Computed values

Calculations on the (001) surface of ε-Ti2N (space group P42/mnm) (7.6 Å film) with PBEsol (remark: doubtful: it includes the strain energy of another functional's geometry) yield a surface energy of 3.09 J/m².

Calculations on bismuth oxytelluride (Bi$_2$O$_2$Te) (space group I4/mmm) with MACE-MPA-0 (machine-learned potential) yield a volume of 20.6 Å³ per atom.

Calculations on O substituting for Cl (site 3 of 3) in Rb3Mn2Cl7 (space group I4/mmm) (7.14% O) with PBEsol+U yield a net spin moment of the cell of 19 μB and a largest spin moment on one atom of 4.598 μB.

Calculations on a neutral zinc monovacancy ($\mathrm{V_{Zn}}$) (site 1 of 5) in Mg$_2$Zn$_5$O$_7$ (space group R3m) (calculated in a cell of 42 atoms) with PBE yield a mean outward shift of the defect site's first shell of neighbours of 0.261 Å and a largest shift of a host atom of 0.286 Å.

With vdW-DF-cx, we obtain for a (110)-oriented Sc$_2$InN$_3$ surface (space group I4/mmm) (t$_{film}$ = 4.5 Å) an electron affinity of 2.96 eV.

Calculations on a (010)-oriented brookite titanium(IV) oxide surface (space group Pbca) (t$_{film}$ = 4.6 Å) with optB88-vdW yield an ionization energy of 8.17 eV. In experiments on TiO2 (anatase, I41/amd), the ionisation energy is 7.3 eV (valence band maximum relative to vacuum).

With r²SCAN, we obtain for a neutral magnesium monovacancy ($\mathrm{V_{Mg}}$) in KMgBi (space group P4/nmm) (calculated in a cell of 24 atoms) (remark: doubtful: the moment doesn't fit the electron count, so bands are partly filled on this k-mesh) a calculated widest gap near the Fermi level of 0.684 eV and a calculated gap between filled and empty levels of 0.000 eV. Measurements on undoped KMgBi (P4/nmm) find a band gap of 0.02 eV (single crystal, 5.2 K, scanning tunnelling spectroscopy).

Calculations on a (100)-oriented surface of aluminium thiophosphate (AlPS$_4$) (space group I$\bar{4}$) (t$_{film}$ = 5.5 Å) with r²SCAN yield an electron affinity of 3.15 eV.

Calculations on a neutral Sn vacancy in Ca3SnH2 (space group Cmcm) (24-atom cell) with PBEsol (remark: doubtful: the moment doesn't fit the electron count, so bands are partly filled on this k-mesh) yield a net spin moment of the cell of 0.956 μB and a largest spin moment on one atom of 0.031 μB.

With rev-vdW-DF2, we obtain for an iodine atom occupying a selenium lattice site ($\mathrm{I_{Se}}$) in W$_2$S$_3$Se (space group P3m1) (on 1 of 4 sublattice sites) a lattice constant a of 3.207 Å, a lattice constant c of 12.73 Å, a mean distance from the doped site to its 3 nearest neighbours of 2.804 Å and a change in volume per atom of 1.578 %.

With HSE06@PBE, we obtain for a nanosheet of SnGeSeTe (space group Pm) (number of layers: 2) (remark: doubtful) an electron affinity of 3.29 eV.

Calculations on the (010) surface of Ta2VC3 (space group Immm) (6.5 Å film) with PBEsol (remark: doubtful) yield a density of states within about 0.2 eV of the Fermi level of 0.474 states/eV per atom.

Calculations on a (11$\bar{2}$0)-oriented WC-type niobium(III) nitride surface (t$_{film}$ = 8.9 Å) with PBE yield a work function of 4.07 eV. Experiment gives NbN (phase not stated) a work function of 3.92 eV.

Calculations on a (001)-oriented surface of low cristobalite (silicon(IV) oxide) (t$_{film}$ = 21.1 Å) with PBE+D3(BJ) yield an ionization energy of 8.09 eV. In the lab, SiO2 (amorphous) shows an ionisation energy of 9.4 eV.

Calculations on NaLiAg$_6$I$_8$ (space group F$\bar{4}$3m) with PBE+D3 yield an electron effective mass of 0.22 electron masses.

With r2SCAN+rVV10, we obtain for a sulfur atom occupying an iodine lattice site ($\mathrm{S_{I}}$) (site 3 of 6) in 6H-plumbous iodide (on 1 of 24 sublattice sites) a lattice constant a of 4.510 Å, a lattice constant c of 21.26 Å, a mean distance from the doped site to its 3 nearest neighbours of 2.778 Å and a change in volume per atom of -1.854 %.

With r2SCAN+D3(BJ)-ATM, we obtain for Zr substituting for Hf in HfNbCN (space group R3m) (25% Zr) a density of states within about 0.4 eV of the Fermi level of 0.317 states/eV per atom.

With rev-vdW-DF2, we obtain for a nanosheet of FeAlO$_2$Cl$_2$ (space group Pmm2) (1-layer slab) (remark: not the ground state; doubtful) a magnetic moment of 0.74 μB per atom.

With PBE+D3(BJ), we obtain for ZrSnS$_4$ (space group P2/m) a lattice constant a of 5.724 Å, a lattice constant b of 3.644 Å, a lattice constant c of 6.415 Å, a density of 4.199 g/cm³, a mean distance to the nearest neighbour of 2.558 Å and a β of the conventional cell of 91.99 °.

With PBEsol, we obtain for a zinc atom occupying a gold lattice site ($\mathrm{Zn_{Au}}$) in Au$_2$Cu (space group P$\bar{3}$m1) (on 1 of 18 sublattice sites) a lattice constant a of 2.833 Å, a lattice constant c of 6.577 Å, a mean distance from the doped site to its 12 nearest neighbours of 2.773 Å and a change in volume per atom of -0.766 %.

Calculations on the (111) surface of LuGa3 (space group Pm-3m) (7.3 Å film) with MACE-MPA-0 (machine-learned potential) yield a surface energy of 0.91 J/m².

Calculations on a neutral Zn-on-N antisite (next to 3 Si and 1 Zn) in ZnSiN2 (space group R3m) (28-atom cell) with r²SCAN yield a calculated widest gap near the Fermi level of 0.784 eV and a calculated gap between filled and empty levels of 0.000 eV.

With PW91, we obtain for a (001)-oriented orthorhombic molybdenum digermanide surface (t$_{film}$ = 17.1 Å) a density of states within about 0.2 eV of the Fermi level of 0.306 states/eV per atom.

With PBE, we obtain for a (11$\bar{2}$0)-oriented hexagonal molybdenum monophosphide surface (t$_{film}$ = 8.1 Å) a density of states within about 0.2 eV of the Fermi level of 0.911 states/eV per atom.